DFT results

We ran PBEsol on SnZnCu2S2Se2 (space group Fmm2, No. 42) and found that its minimum optical phonon frequency ω_min at the Γ point (imaginary modes negative) is 60.61 cm^-1, its mean phonon thermal conductivity κ_ph at a temperature of 300 K is 8.511 W/m-K and its directionally averaged lattice thermal conductivity at 300 K without isotope scattering is 8.655 W/m-K.
We ran r2SCAN on cubic Cu3N (remark: without LO-TO splitting) and found that its highest phonon wavenumber at q = 0 (without LO–TO splitting) is 668 cm^-1. When Cu3N (cubic anti-ReO3, Pm-3m) is measured, the highest zone-centre phonon is 629.1 cm⁻¹ (film, FTIR reflectivity and transmissivity).
We ran PET-OMAD-S (machine-learned potential) on MoSi2-type PdTi2 (-0.75% uniaxial strain along [100]) and found that its strain-induced change in total energy is 0.204 meV per atom and its axial stress under uniaxial loading (tensile positive) is -0.607 GPa.
When Al7Cu2 (space group P-31m, No. 162) (on the lattice of Ag2Al7) is calculated with MS-B86bl (remark: doubtful), the density of states within about 0.2 eV of the Fermi energy is 0.359 states/eV per atom.
When RbSrCaO6I (space group R3) (at 5 GPa) is calculated with PBEsol+D3(BJ), the calculated band gap is 3.01 eV.
We ran HSE06 on Ga3In3Sb2P4 (space group Cm, No. 8) (-1.6% biaxial strain in the (001) plane) and found that its calculated lowest direct bandgap is 0.750 eV.
When LaCuAs (space group P-6m2) is calculated with LDA, the ΔE_f is -0.94 eV per atom.
When PtPdMg2H8 (space group C2/m, No. 12) is calculated with HSE12+SOC, the average volume per atom is 9.4 Å³ per atom.
We ran r2SCAN on Ir10NiPt (space group I4/mmm) and found that its average volume per atom is 14.0 Å³ per atom.
We ran r2SCAN+SOC on MgZr3N (space group Pmmm) (-2.4% biaxial strain in the (100) plane) and found that its calculated band gap is 0.00 eV.
When NiAs-type CoS (space group P63/mmc) is calculated with r2SCAN+rVV10, the average volume per atom is 12.2 Å³ per atom. As measured, it has a volume of 12.66 Å³/atom (diffraction).
When wurtzite BeO (+0.75% biaxial strain in the (11-20) plane) is calculated with PBEsol, the average volume per atom is 6.9 Å³ per atom. In experiments on unstrained BeO (P63mc), the volume is 6.90 Å³/atom (diffraction).